Relaxed structures from a DFT study of interstitial Ta in Sb2S3 (Pnma)

They can include metastable forms and reference structures, such as a clean host or a free molecule. Learned potentials proposed many of the starting structures, and made any amorphous part.

A periodic cell (S36Sb24Ta, charge +3), relaxed in HSE06:
61
Lattice="0 0 -11.2231 0 -11.4668 0 -11.522 0 0" pbc="T T T"
Sb -0.003 -10.226 -11.173
Sb -9.551 -6.927 -10.51
Sb -5.79 -6.891 -10.473
Sb -1.906 -6.909 -10.511
S -5.769 -1.448 -10.159
S -9.544 -1.54 -10.072
S -2.11 -1.374 -10.097
S -9.608 -9.156 -9.511
S -1.939 -9.159 -9.517
S -5.679 -9.078 -9.32
Sb -3.921 -2.607 -8.892
Sb -7.654 -2.656 -8.829
S -11.492 -6.291 -8.719
S -7.726 -6.271 -8.736
S -3.805 -6.188 -8.748
Sb -11.435 -2.659 -8.598
Sb -4.009 -8.252 -7.464
S -7.534 -0.6 -7.388
S -0.073 -0.555 -7.415
Sb -11.477 -8.346 -7.304
Sb -7.678 -8.304 -7.261
S -3.818 -0.66 -7.299
S -9.628 -3.347 -6.864
S -1.952 -3.528 -6.62
S -5.735 -3.528 -6.481
S -5.797 -7.223 -5.998
S -9.601 -7.322 -5.922
S -1.762 -7.198 -5.923
Sb -9.487 -1.15 -5.733
Sb -0.419 -5.17 -5.458
Sb -1.959 -1.261 -5.544
Sb -5.717 -1.194 -5.515
Sb -7.664 -4.607 -4.79
Sb -4.091 -4.561 -4.802
S -7.711 -10.09 -4.609
S -0.041 -10.082 -4.556
S -3.828 -10.031 -4.586
S -7.779 -2.294 -4.024
S -3.809 -2.316 -3.895
S -11.354 -2.225 -3.83
Sb -9.63 -8.926 -3.493
Sb -5.764 -8.97 -3.388
Sb -1.934 -8.961 -3.284
S -1.532 -5.229 -3.212
S -5.871 -5.105 -3.109
S -9.416 -5.45 -2.955
Ta -11.097 -4.041 -2.482
S -9.606 -10.909 -1.753
S -5.773 -10.94 -1.826
S -1.942 -10.929 -1.731
Sb -5.82 -2.981 -1.229
Sb -8.895 -2.336 -1.212
S -3.865 -7.981 -1.039
S -0.006 -8.043 -1.005
Sb -2.146 -2.71 -0.987
S -7.619 -8.031 -0.939
S -3.858 -4.301 -0.28
Sb -7.705 -10.359 -0.185
S -7.59 -4.295 -0.205
S -0.292 -4.181 -0.237
Sb -3.82 -10.234 -0.094

A periodic cell (S36Sb24Ta, charge +2, net moment 1 μB), relaxed in HSE06:
61
Lattice="0 0 -11.2231 0 -11.4668 0 -11.522 0 0" pbc="T T T"
Sb -7.664 -10.269 -11.19
Sb -0.002 -10.252 -11.17
Sb -9.533 -6.943 -10.462
Sb -5.722 -6.924 -10.406
Sb -1.86 -6.878 -10.391
S -5.617 -1.358 -10.362
S -1.992 -1.427 -10.167
S -9.358 -1.531 -10.097
S -9.56 -9.162 -9.454
S -1.891 -9.137 -9.464
S -5.704 -9.155 -9.437
Sb -7.374 -2.71 -9.294
Sb -0.639 -3.3 -9.127
Sb -3.841 -2.564 -9.079
S -11.459 -6.295 -8.703
S -7.635 -6.261 -8.716
S -3.79 -6.231 -8.689
Ta -10.034 -1.659 -7.743
S -7.746 -0.695 -7.576
S -3.981 -0.592 -7.375
S -0.237 -0.272 -7.427
Sb -7.626 -8.236 -7.159
Sb -11.471 -8.254 -7.091
Sb -3.782 -8.199 -7.146
S -9.718 -3.701 -6.761
S -5.82 -3.49 -6.515
S -1.948 -3.368 -6.51
S -9.539 -7.178 -5.878
S -5.721 -7.143 -5.904
S -1.847 -7.128 -5.878
Sb -5.944 -1.17 -5.726
Sb -2.216 -1.105 -5.603
Sb -7.711 -4.582 -4.908
Sb -3.913 -4.515 -4.89
Sb -9.719 -0.867 -4.876
Sb -0.083 -4.542 -4.79
S -11.48 -9.967 -4.507
S -7.697 -10.007 -4.53
S -3.823 -9.984 -4.51
S -7.816 -2.284 -3.931
S -3.902 -2.242 -3.9
S -11.519 -2.243 -3.8
Sb -9.572 -8.902 -3.221
Sb -5.748 -8.949 -3.233
Sb -1.94 -8.935 -3.187
S -5.819 -5.108 -3.153
S -9.643 -5.155 -3.056
S -1.919 -5.082 -3.067
S -9.572 -10.911 -1.712
S -5.74 -10.92 -1.731
S -1.877 -10.935 -1.71
Sb -9.574 -3.143 -1.634
Sb -5.721 -3.114 -1.635
Sb -1.976 -3.084 -1.558
S -11.49 -8.033 -0.955
S -7.63 -8.022 -0.953
S -3.803 -8.018 -1.036
S -3.859 -4.253 -0.382
S -7.612 -4.238 -0.374
S -0.011 -4.168 -0.277
Sb -3.822 -10.232 -0.012

A periodic cell (S36Sb24Ta, charge +1), relaxed in HSE06:
61
Lattice="0 0 -11.2231 0 -11.4668 0 -11.522 0 0" pbc="T T T"
Sb -7.662 -10.247 -11.187
Sb -3.823 -10.209 -11.208
Sb -0.001 -10.231 -11.159
Sb -9.532 -6.922 -10.414
Sb -5.709 -6.904 -10.39
Sb -1.859 -6.856 -10.376
S -5.624 -1.344 -10.381
S -1.973 -1.437 -10.168
S -9.377 -1.535 -10.039
S -9.555 -9.153 -9.428
S -5.718 -9.131 -9.408
S -1.876 -9.107 -9.425
Sb -7.377 -2.701 -9.298
Sb -0.671 -3.357 -9.129
Sb -3.842 -2.566 -9.121
S -11.449 -6.306 -8.661
S -7.64 -6.262 -8.668
S -3.794 -6.224 -8.664
Ta -10.077 -1.729 -7.68
S -7.762 -0.744 -7.55
S -0.262 -0.272 -7.463
S -3.988 -0.595 -7.389
Sb -11.482 -8.288 -7.075
Sb -7.619 -8.254 -7.143
Sb -3.781 -8.213 -7.148
S -9.692 -3.857 -6.832
S -5.801 -3.504 -6.523
S -1.946 -3.371 -6.541
S -5.709 -7.146 -5.9
S -1.859 -7.129 -5.883
S -9.542 -7.236 -5.84
Sb -5.966 -1.186 -5.722
Sb -2.189 -1.092 -5.668
Sb -7.763 -4.621 -5.023
Sb -9.706 -0.904 -4.954
Sb -3.934 -4.521 -4.871
Sb -0.069 -4.557 -4.837
S -7.626 -9.975 -4.479
S -3.823 -9.96 -4.493
S -0.033 -9.925 -4.462
S -7.845 -2.336 -4.016
S -3.871 -2.257 -3.891
S -11.495 -2.272 -3.85
Sb -9.572 -8.916 -3.214
Sb -5.728 -8.867 -3.239
Sb -1.942 -8.862 -3.206
S -5.824 -5.106 -3.166
S -9.637 -5.168 -3.095
S -1.898 -5.09 -3.078
S -9.578 -10.899 -1.672
S -1.892 -10.865 -1.692
S -5.717 -10.847 -1.715
Sb -9.574 -3.154 -1.676
Sb -5.721 -3.121 -1.673
Sb -1.953 -3.089 -1.597
S -11.486 -8.004 -0.923
S -7.637 -7.998 -0.933
S -3.804 -7.961 -0.928
S -7.614 -4.232 -0.39
S -3.85 -4.227 -0.392
S -11.512 -4.176 -0.304

A periodic cell (S36Sb24Ta, net moment 1 μB), relaxed in HSE06:
61
Lattice="0 0 -11.2231 0 -11.4668 0 -11.522 0 0" pbc="T T T"
Sb -1.891 -6.698 -10.671
Sb -9.543 -6.863 -10.351
Sb -5.737 -6.861 -10.377
S -9.642 -1.445 -10.197
S -5.779 -1.435 -10.201
S -1.943 -1.444 -10.189
S -1.92 -9.07 -9.703
S -5.686 -9.156 -9.57
S -9.638 -9.134 -9.515
Sb -3.866 -2.61 -9.049
Sb -0.03 -2.626 -9.045
Sb -7.708 -2.538 -8.965
S -3.584 -6.26 -8.804
S -0.276 -6.236 -8.792
S -7.625 -6.307 -8.704
Ta -1.931 -7.69 -7.586
S -7.696 -0.532 -7.466
S -3.815 -0.641 -7.435
S -0.048 -0.647 -7.438
Sb -7.638 -8.349 -6.917
Sb -10.965 -9.139 -6.823
Sb -4.389 -9.142 -6.784
S -9.593 -3.421 -6.659
S -5.778 -3.423 -6.659
S -1.925 -3.475 -6.615
S -9.607 -7.174 -5.991
S -5.705 -7.158 -5.933
Sb -9.627 -1.143 -5.755
Sb -5.777 -1.148 -5.756
Sb -1.933 -1.234 -5.661
S -1.932 -6.998 -5.481
Sb -7.708 -4.504 -4.916
Sb -3.858 -4.525 -4.878
Sb -0.032 -4.527 -4.883
S -7.695 -9.945 -4.588
S -11.511 -9.959 -4.465
S -3.859 -9.993 -4.42
S -11.514 -2.259 -3.936
S -7.688 -2.274 -3.939
S -3.868 -2.257 -3.927
Sb -9.561 -8.841 -3.238
Sb -5.807 -8.833 -3.232
Sb -1.919 -8.797 -3.1
S -5.775 -5.156 -3.144
S -9.591 -5.148 -3.147
S -1.925 -5.063 -3.109
S -9.526 -10.873 -1.791
S -5.843 -10.871 -1.79
S -1.895 -10.891 -1.787
Sb -9.559 -3.155 -1.669
Sb -5.779 -3.155 -1.682
Sb -1.907 -3.041 -1.659
S -11.441 -8.021 -1.107
S -3.911 -8.047 -1.132
S -7.683 -7.944 -0.945
S -7.666 -4.236 -0.378
S -3.809 -4.161 -0.404
S -0.001 -4.169 -0.402
Sb -11.46 -10.236 -0.066
Sb -3.892 -10.245 -0.059
Sb -7.668 -10.222 -0.01

A periodic cell (S36Sb24Ta, charge -1), relaxed in HSE06:
61
Lattice="0 0 -11.2231 0 -11.4668 0 -11.522 0 0" pbc="T T T"
Sb -7.646 -10.11 -11.082
Sb -9.782 -6.867 -10.358
Sb -1.933 -6.573 -10.387
Sb -5.632 -6.818 -10.332
S -1.94 -1.616 -10.244
S -9.644 -1.466 -10.219
S -5.775 -1.458 -10.223
S -5.817 -9.124 -9.561
S -9.497 -9.115 -9.489
S -1.937 -9.907 -9.051
Sb -11.516 -2.678 -9.025
Sb -3.895 -2.66 -9.032
Sb -7.706 -2.552 -8.988
S -7.62 -6.199 -8.662
S -3.75 -6.258 -8.59
S -0.134 -6.223 -8.59
Ta -1.915 -7.979 -7.978
S -3.832 -0.691 -7.457
S -0.021 -0.699 -7.463
S -7.689 -0.526 -7.494
Sb -7.631 -8.143 -7.091
Sb -10.945 -9.138 -6.832
Sb -4.375 -9.112 -6.766
S -9.584 -3.424 -6.699
S -5.779 -3.425 -6.692
S -1.917 -3.5 -6.634
S -9.623 -7.176 -5.967
S -5.677 -7.152 -5.899
Sb -9.613 -1.156 -5.781
Sb -5.77 -1.161 -5.779
S -1.897 -6.965 -5.686
Sb -1.925 -1.261 -5.646
Sb -3.85 -4.556 -4.922
Sb -0.041 -4.554 -4.929
Sb -7.703 -4.524 -4.936
S -0.103 -9.889 -4.552
S -3.737 -9.854 -4.48
S -7.704 -9.884 -4.372
S -11.517 -2.263 -3.965
S -7.685 -2.275 -4.01
S -3.851 -2.266 -3.959
Sb -1.903 -8.319 -3.655
S -9.561 -5.137 -3.172
S -5.788 -5.131 -3.168
S -1.923 -5.082 -3.163
Sb -9.593 -8.811 -3.146
Sb -5.846 -8.75 -3.098
S -9.72 -10.879 -1.797
S -5.676 -10.847 -1.79
S -1.89 -10.784 -1.806
Sb -9.538 -3.142 -1.681
Sb -5.788 -3.128 -1.684
Sb -1.898 -3.078 -1.632
S -7.7 -7.984 -1.099
S -3.817 -7.926 -0.901
S -0.009 -7.934 -0.819
S -11.453 -4.217 -0.467
S -3.865 -4.199 -0.462
S -7.658 -4.233 -0.391
Sb -3.772 -10.259 -0.197
Sb -0.045 -10.305 -0.168

A periodic cell (S36Sb24Ta, charge -2, net moment 1 μB), relaxed in HSE06:
61
Lattice="0 0 -11.2231 0 -11.4668 0 -11.522 0 0" pbc="T T T"
Sb -1.926 -6.539 -10.39
S -1.941 -1.623 -10.278
Sb -9.77 -6.836 -10.22
Sb -5.617 -6.824 -10.249
S -9.631 -1.48 -10.23
S -5.784 -1.476 -10.234
S -5.811 -9.11 -9.505
S -9.516 -9.09 -9.435
S -1.936 -9.843 -9.248
Sb -11.518 -2.696 -9.054
Sb -3.895 -2.68 -9.062
Sb -7.705 -2.577 -9
S -7.635 -6.198 -8.598
S -3.727 -6.198 -8.579
S -0.14 -6.169 -8.559
Ta -1.928 -7.924 -7.949
S -3.815 -0.694 -7.505
S -0.034 -0.699 -7.506
S -7.69 -0.533 -7.521
Sb -7.641 -8.192 -7.064
Sb -10.991 -9.169 -6.814
Sb -4.341 -9.158 -6.779
S -1.915 -3.503 -6.659
S -9.599 -3.418 -6.732
S -5.768 -3.418 -6.727
S -9.652 -7.203 -5.979
S -5.652 -7.195 -5.927
Sb -9.616 -1.139 -5.817
Sb -5.76 -1.15 -5.813
S -1.922 -6.997 -5.65
Sb -1.921 -1.251 -5.684
Sb -0.051 -4.571 -4.958
Sb -7.709 -4.527 -4.968
Sb -3.851 -4.571 -4.945
S -0.113 -9.905 -4.489
S -3.755 -9.903 -4.434
S -7.717 -9.837 -4.434
S -7.685 -2.266 -4.061
S -11.52 -2.27 -4.001
S -3.853 -2.268 -3.994
Sb -1.921 -8.393 -3.577
S -9.553 -5.12 -3.201
S -5.796 -5.119 -3.198
S -1.927 -5.076 -3.182
Sb -9.562 -8.805 -3.074
Sb -5.862 -8.796 -3.082
S -9.63 -10.874 -1.759
S -5.772 -10.863 -1.776
S -1.882 -10.76 -1.715
Sb -9.53 -3.126 -1.695
Sb -5.791 -3.112 -1.709
Sb -1.896 -3.059 -1.663
S -7.701 -7.995 -1.125
S -3.79 -7.928 -0.818
S -0.008 -7.924 -0.777
S -11.45 -4.213 -0.511
S -3.864 -4.193 -0.502
S -7.657 -4.237 -0.426
Sb -7.64 -10.178 -0.009
Sb -3.695 -10.225 -0.014
Sb -0.076 -10.246 -0.029

A periodic cell (S36Sb24Ta, charge -3), relaxed in HSE06 with forces of up to 0.13 eV/Å left:
61
Lattice="0 0 -11.2231 0 -11.4668 0 -11.522 0 0" pbc="T T T"
Sb -7.699 -10.16 -11.156
Sb -9.647 -6.822 -10.278
Sb -5.658 -6.804 -10.295
Sb -1.894 -6.441 -10.253
S -1.952 -1.628 -10.283
S -9.661 -1.545 -10.246
S -5.776 -1.527 -10.244
S -5.684 -9.037 -9.383
S -9.602 -9.008 -9.277
S -1.942 -9.77 -9.152
Sb -0.029 -2.76 -9.086
Sb -3.883 -2.742 -9.101
Sb -7.718 -2.627 -9.007
S -7.611 -6.188 -8.51
S -3.698 -6.207 -8.416
S -0.174 -6.188 -8.385
Ta -1.927 -7.897 -7.901
S -7.701 -0.579 -7.564
S -0.048 -0.751 -7.547
S -3.812 -0.75 -7.532
Sb -7.621 -8.314 -7.238
Sb -11.052 -9.272 -6.764
S -5.774 -3.452 -6.757
S -9.607 -3.448 -6.767
Sb -4.31 -9.25 -6.719
S -1.925 -3.53 -6.655
S -9.561 -7.345 -5.893
Sb -9.636 -1.157 -5.864
S -5.735 -7.297 -5.843
Sb -5.752 -1.181 -5.843
Sb -1.93 -1.24 -5.678
S -1.928 -7.035 -5.573
Sb -7.699 -4.552 -4.967
Sb -3.812 -4.619 -4.997
Sb -0.09 -4.607 -5.006
S -7.691 -10.164 -4.656
S -3.685 -10.054 -4.461
S -0.165 -10.048 -4.499
S -7.684 -2.286 -4.082
S -3.863 -2.298 -4.028
S 0.001 -2.302 -4.023
Sb -1.909 -8.58 -3.549
Sb -9.141 -8.525 -3.498
Sb -6.235 -8.544 -3.45
S -9.556 -5.131 -3.216
S -5.795 -5.124 -3.21
S -1.935 -5.074 -3.206
S -9.492 -10.659 -1.681
S -1.872 -10.718 -1.682
S -5.925 -10.636 -1.679
Sb -9.537 -3.119 -1.726
Sb -5.786 -3.111 -1.729
Sb -1.896 -3.043 -1.721
S -3.808 -7.789 -0.786
S -11.492 -7.784 -0.731
S -7.693 -7.763 -0.595
S -11.467 -4.202 -0.553
S -3.856 -4.193 -0.537
S -7.66 -4.239 -0.449
Sb -11.488 -10.133 -0.112
Sb -3.88 -10.096 -0.082

A periodic cell (S36Sb24Ta, charge -4, net moment 1 μB), relaxed in HSE06:
61
Lattice="0 0 -11.2231 0 -11.4668 0 -11.522 0 0" pbc="T T T"
Sb -7.667 -10.107 -10.869
Sb -10.015 -6.667 -10.605
Sb -2.032 -6.878 -10.255
Sb -6.121 -6.778 -10.294
S -9.768 -1.513 -10.339
S -5.751 -1.62 -10.195
S -1.965 -1.387 -10.161
S -9.612 -9.31 -9.537
S -1.969 -9.132 -9.249
S -5.927 -8.964 -9.158
Sb -3.918 -2.703 -8.971
Sb -11.452 -2.597 -8.969
S -11.52 -6.344 -8.678
Sb -7.679 -2.72 -8.63
S -7.853 -6.154 -8.542
S -3.806 -6.219 -8.532
S -7.78 -0.497 -7.639
S -11.516 -0.568 -7.513
S -3.732 -0.63 -7.53
Sb -3.6 -8.358 -7.386
Sb -7.758 -8.237 -7.128
S -5.8 -3.401 -6.915
Sb -11.364 -8.53 -6.809
S -9.54 -3.408 -6.798
S -1.917 -3.471 -6.626
S -1.8 -7.359 -5.904
S -5.805 -7.239 -5.865
S -9.626 -7.097 -5.783
Sb -5.509 -1.118 -5.788
Sb -1.675 -1.222 -5.693
Sb -9.398 -1.105 -5.734
S -4.133 -10.306 -4.879
Sb -0.282 -4.581 -4.943
S -7.874 -10.24 -4.836
Sb -3.919 -5.033 -4.764
S -11.402 -9.987 -4.667
Sb -7.769 -4.537 -4.75
S -11.466 -2.324 -4.086
S -7.677 -2.242 -3.991
S -3.923 -1.94 -3.971
Sb -5.554 -8.658 -3.715
Sb -9.489 -9.035 -3.513
S -2.034 -4.979 -3.208
S -9.574 -5.201 -3.134
S -5.78 -5.203 -3.08
Sb -2.871 -8.427 -2.809
Ta -3.452 -11.277 -2.703
S -1.147 -0.025 -2.231
S -5.657 -11.037 -1.846
S -9.417 -10.872 -1.661
Sb -9.594 -3.291 -1.478
Sb -5.684 -3.157 -1.321
Sb -2.145 -2.169 -1.326
S -0.091 -8.032 -0.906
S -7.529 -8.004 -0.842
S -3.948 -8.06 -0.565
S -7.641 -4.371 -0.341
S -11.269 -4.544 -0.236
S -3.909 -4.329 -0.229
Sb -3.967 -10.524 -0.048
Sb -11.234 -10.339 -0.03

A periodic cell (S36Sb24Ta, charge +4, net moment 1 μB), relaxed in HSE06:
61
Lattice="0 0 -11.2231 0 -11.4668 0 -11.522 0 0" pbc="T T T"
Sb -9.599 -7.048 -10.625
Sb -5.723 -7.049 -10.393
Sb -1.954 -7.04 -10.382
S -5.512 -1.256 -10.086
S -2.158 -1.25 -10.076
S -9.601 -1.513 -10.036
S -9.607 -9.326 -9.629
S -5.72 -9.407 -9.488
S -1.967 -9.408 -9.496
Sb -3.83 -2.892 -9.368
Ta -3.842 -11.001 -9.206
S -7.646 -6.418 -8.832
S -0.038 -6.419 -8.824
S -3.836 -6.339 -8.691
Sb -11.463 -2.497 -8.667
Sb -7.734 -2.494 -8.671
S -7.625 -0.457 -7.282
S -0.026 -0.458 -7.277
Sb -7.681 -8.308 -7.152
Sb -11.483 -8.315 -7.148
S -3.831 -0.427 -7.134
Sb -3.816 -8.26 -7.01
S -9.588 -3.287 -6.829
S -5.732 -3.377 -6.5
S -1.896 -3.373 -6.503
S -9.584 -7.14 -6.017
S -5.801 -7.139 -5.921
S -1.825 -7.145 -5.912
Sb -9.579 -1.052 -5.701
Sb -5.855 -1.209 -5.355
Sb -1.77 -1.21 -5.35
Sb -3.811 -4.459 -5
Sb -7.609 -4.592 -4.721
Sb -0.004 -4.592 -4.717
S -11.486 -9.99 -4.62
S -7.751 -9.993 -4.626
S -3.862 -9.842 -4.64
S -11.452 -2.29 -3.823
S -7.7 -2.297 -3.82
S -3.821 -2.315 -3.808
Sb -5.818 -8.816 -3.414
Sb -1.899 -8.815 -3.408
Sb -9.615 -8.935 -3.324
S -5.75 -5.198 -3.105
S -1.869 -5.194 -3.1
S -9.575 -5.143 -3.034
S -5.816 -11.018 -2.087
S -1.883 -11.016 -2.088
S -9.608 -10.988 -1.844
Sb -5.821 -3.193 -1.649
Sb -1.787 -3.198 -1.64
Sb -9.563 -3.209 -1.39
S -3.851 -8.047 -1.303
S -7.638 -8.133 -0.991
S -0.047 -8.136 -1.004
Sb -3.853 -10.37 -0.8
S -3.802 -4.27 -0.347
S -11.516 -4.27 -0.235
S -7.606 -4.267 -0.239
Sb -11.458 -10.383 -0.089
Sb -7.773 -10.388 -0.082

A periodic cell (S36Sb24Ta, charge +5), relaxed in DD-RSH-CAM with forces of up to 0.28 eV/Å left:
61
Lattice="0 0 -11.2231 0 -11.4668 0 -11.522 0 0" pbc="T T T"
Sb -9.618 -7.05 -10.604
Sb -5.753 -7.049 -10.422
Sb -1.971 -7.023 -10.402
S -5.516 -1.238 -10.091
S -2.181 -1.211 -10.089
S -9.576 -1.522 -10.038
S -9.625 -9.355 -9.645
S -1.992 -9.412 -9.468
S -5.703 -9.416 -9.425
Sb -3.825 -2.891 -9.345
Ta -3.843 -10.98 -9.227
S -7.667 -6.44 -8.831
S -0.044 -6.425 -8.824
S -3.841 -6.355 -8.725
Sb -7.707 -2.485 -8.655
Sb -11.416 -2.504 -8.623
S -7.616 -0.444 -7.277
S -0.013 -0.44 -7.275
S -3.831 -0.427 -7.169
Sb -11.489 -8.321 -7.129
Sb -7.698 -8.329 -7.127
Sb -3.821 -8.262 -6.967
S -9.583 -3.289 -6.842
S -5.727 -3.37 -6.5
S -1.881 -3.364 -6.509
S -9.595 -7.143 -5.996
S -5.814 -7.132 -5.928
S -1.827 -7.134 -5.907
Sb -9.563 -1.025 -5.712
Sb -5.851 -1.217 -5.326
Sb -1.75 -1.213 -5.337
Sb -3.791 -4.469 -4.988
S -3.877 -9.83 -4.652
Sb -11.508 -4.595 -4.724
Sb -7.586 -4.596 -4.737
S -11.478 -9.993 -4.607
S -7.778 -9.993 -4.621
S -11.442 -2.284 -3.827
S -7.694 -2.293 -3.831
S -3.809 -2.312 -3.812
Sb -5.843 -8.802 -3.419
Sb -1.893 -8.809 -3.407
Sb -9.627 -8.896 -3.331
S -5.726 -5.199 -3.117
S -1.871 -5.188 -3.11
S -9.562 -5.145 -3.046
S -5.825 -11.02 -2.115
S -1.903 -11.022 -2.107
S -9.611 -10.99 -1.837
Sb -5.814 -3.195 -1.653
Sb -1.767 -3.191 -1.647
Sb -9.548 -3.227 -1.373
S -3.865 -8.058 -1.299
S -7.636 -8.137 -0.99
S -0.065 -8.146 -1.016
Sb -3.869 -10.392 -0.813
S -3.792 -4.259 -0.334
S -11.515 -4.286 -0.239
S -7.574 -4.292 -0.239
Sb -11.461 -10.389 -0.102
Sb -7.799 -10.398 -0.103

A periodic cell (S36Sb24Ta, charge +3), relaxed in DD-RSH-CAM:
61
Lattice="0 0 -11.2231 0 -11.4668 0 -11.522 0 0" pbc="T T T"
Sb -0.003 -10.23 -11.174
Sb -9.55 -6.926 -10.512
Sb -5.789 -6.889 -10.474
Sb -1.905 -6.906 -10.514
S -5.771 -1.444 -10.158
S -9.545 -1.533 -10.074
S -2.104 -1.371 -10.098
S -9.605 -9.158 -9.509
S -1.938 -9.159 -9.514
S -5.681 -9.08 -9.32
Sb -3.921 -2.61 -8.892
Sb -7.656 -2.663 -8.828
S -11.492 -6.288 -8.716
S -7.725 -6.266 -8.736
S -3.803 -6.183 -8.749
Sb -11.442 -2.657 -8.604
Sb -3.998 -8.249 -7.46
S -7.537 -0.599 -7.388
S -0.074 -0.554 -7.415
Sb -11.477 -8.352 -7.306
Sb -7.672 -8.304 -7.262
S -3.816 -0.658 -7.299
S -9.629 -3.354 -6.863
S -1.954 -3.531 -6.621
S -5.736 -3.53 -6.484
S -5.792 -7.219 -5.993
S -9.602 -7.321 -5.918
S -1.762 -7.199 -5.922
Sb -9.49 -1.153 -5.731
Sb -0.409 -5.167 -5.466
Sb -1.958 -1.261 -5.539
Sb -5.718 -1.193 -5.517
Sb -7.662 -4.607 -4.791
Sb -4.089 -4.563 -4.8
S -7.711 -10.092 -4.614
S -0.043 -10.087 -4.562
S -3.828 -10.032 -4.59
S -7.778 -2.291 -4.021
S -3.81 -2.313 -3.893
S -11.357 -2.223 -3.826
Sb -9.632 -8.925 -3.5
Sb -5.764 -8.965 -3.389
Sb -1.934 -8.961 -3.284
S -1.539 -5.235 -3.214
S -5.87 -5.104 -3.104
S -9.418 -5.455 -2.953
Ta -11.109 -4.052 -2.487
S -9.605 -10.916 -1.753
S -5.771 -10.94 -1.826
S -1.941 -10.934 -1.731
Sb -5.827 -2.972 -1.225
Sb -8.899 -2.331 -1.214
S -3.862 -7.979 -1.041
S -0.004 -8.042 -1.007
Sb -2.147 -2.71 -0.991
S -7.619 -8.028 -0.942
S -3.856 -4.299 -0.271
Sb -7.704 -10.359 -0.181
S -7.593 -4.295 -0.197
S -0.287 -4.183 -0.238
Sb -3.821 -10.235 -0.092

A periodic cell (S36Sb24Ta, charge +2, net moment 1 μB), relaxed in DD-RSH-CAM:
61
Lattice="0 0 -11.2231 0 -11.4668 0 -11.522 0 0" pbc="T T T"
Sb -7.665 -10.272 -11.188
Sb -0.001 -10.254 -11.168
Sb -9.533 -6.94 -10.463
Sb -5.722 -6.922 -10.406
Sb -1.862 -6.876 -10.394
S -5.616 -1.357 -10.369
S -1.989 -1.427 -10.175
S -9.364 -1.529 -10.094
S -9.561 -9.162 -9.452
S -1.891 -9.139 -9.462
S -5.705 -9.157 -9.434
Sb -7.375 -2.713 -9.298
Sb -0.636 -3.303 -9.129
Sb -3.839 -2.571 -9.084
S -11.461 -6.288 -8.701
S -7.636 -6.258 -8.714
S -3.791 -6.229 -8.688
Ta -10.027 -1.655 -7.737
S -7.745 -0.69 -7.579
S -3.98 -0.592 -7.378
S -0.238 -0.272 -7.43
Sb -7.625 -8.238 -7.158
Sb -11.471 -8.256 -7.088
Sb -3.781 -8.202 -7.145
S -9.72 -3.704 -6.762
S -5.82 -3.491 -6.516
S -1.948 -3.374 -6.512
S -9.538 -7.175 -5.873
S -5.72 -7.142 -5.9
S -1.847 -7.126 -5.874
Sb -5.942 -1.169 -5.723
Sb -2.213 -1.106 -5.605
Sb -7.711 -4.583 -4.91
Sb -3.914 -4.518 -4.889
Sb -9.716 -0.858 -4.872
Sb -0.083 -4.542 -4.792
S -11.482 -9.966 -4.512
S -7.698 -10.009 -4.534
S -3.823 -9.986 -4.514
S -7.813 -2.281 -3.928
S -3.903 -2.24 -3.898
S -11.52 -2.24 -3.797
Sb -9.573 -8.898 -3.221
Sb -5.748 -8.947 -3.233
Sb -1.942 -8.932 -3.187
S -5.82 -5.111 -3.15
S -9.643 -5.157 -3.056
S -1.92 -5.085 -3.066
S -9.573 -10.913 -1.713
S -5.739 -10.923 -1.731
S -1.876 -10.938 -1.71
Sb -9.575 -3.141 -1.635
Sb -5.721 -3.11 -1.634
Sb -1.977 -3.079 -1.559
S -11.491 -8.032 -0.956
S -7.631 -8.021 -0.954
S -3.804 -8.017 -1.038
S -3.858 -4.256 -0.38
S -7.613 -4.241 -0.373
S -0.015 -4.176 -0.278
Sb -3.821 -10.234 -0.01

A periodic cell (S36Sb24Ta, charge +1), relaxed in DD-RSH-CAM:
61
Lattice="0 0 -11.2231 0 -11.4668 0 -11.522 0 0" pbc="T T T"
Sb -7.662 -10.249 -11.184
Sb -3.823 -10.211 -11.207
Sb 0 -10.233 -11.157
Sb -9.532 -6.919 -10.415
Sb -5.71 -6.902 -10.39
Sb -1.861 -6.854 -10.378
S -5.622 -1.344 -10.389
S -1.972 -1.437 -10.176
S -9.38 -1.534 -10.042
S -9.556 -9.153 -9.425
S -5.719 -9.133 -9.406
S -1.875 -9.109 -9.423
Sb -7.376 -2.703 -9.303
Sb -0.668 -3.359 -9.133
Sb -3.84 -2.574 -9.126
S -11.45 -6.3 -8.659
S -7.64 -6.258 -8.666
S -3.795 -6.222 -8.662
Ta -10.072 -1.723 -7.683
S -7.763 -0.739 -7.554
S -0.264 -0.272 -7.467
S -3.987 -0.595 -7.391
Sb -11.482 -8.29 -7.073
Sb -7.618 -8.255 -7.141
Sb -3.78 -8.218 -7.146
S -9.697 -3.851 -6.83
S -5.801 -3.505 -6.523
S -1.947 -3.376 -6.541
S -5.708 -7.145 -5.896
S -1.858 -7.128 -5.878
S -9.541 -7.232 -5.836
Sb -5.965 -1.184 -5.721
Sb -2.188 -1.092 -5.667
Sb -7.761 -4.623 -5.021
Sb -3.934 -4.524 -4.87
Sb -9.702 -0.896 -4.95
Sb -0.069 -4.557 -4.837
S -7.628 -9.98 -4.482
S -3.823 -9.963 -4.496
S -0.033 -9.933 -4.468
S -7.843 -2.333 -4.012
S -3.873 -2.255 -3.888
S -11.496 -2.268 -3.846
Sb -9.573 -8.915 -3.215
Sb -5.729 -8.864 -3.241
Sb -1.942 -8.861 -3.208
S -5.827 -5.108 -3.163
S -9.636 -5.171 -3.093
S -1.899 -5.092 -3.077
S -9.579 -10.902 -1.673
S -1.891 -10.869 -1.693
S -5.718 -10.849 -1.716
Sb -9.574 -3.151 -1.676
Sb -5.721 -3.117 -1.672
Sb -1.954 -3.084 -1.597
S -11.486 -8.002 -0.924
S -7.637 -7.996 -0.934
S -3.804 -7.96 -0.93
S -7.614 -4.237 -0.387
S -3.849 -4.231 -0.391
S -11.516 -4.183 -0.305
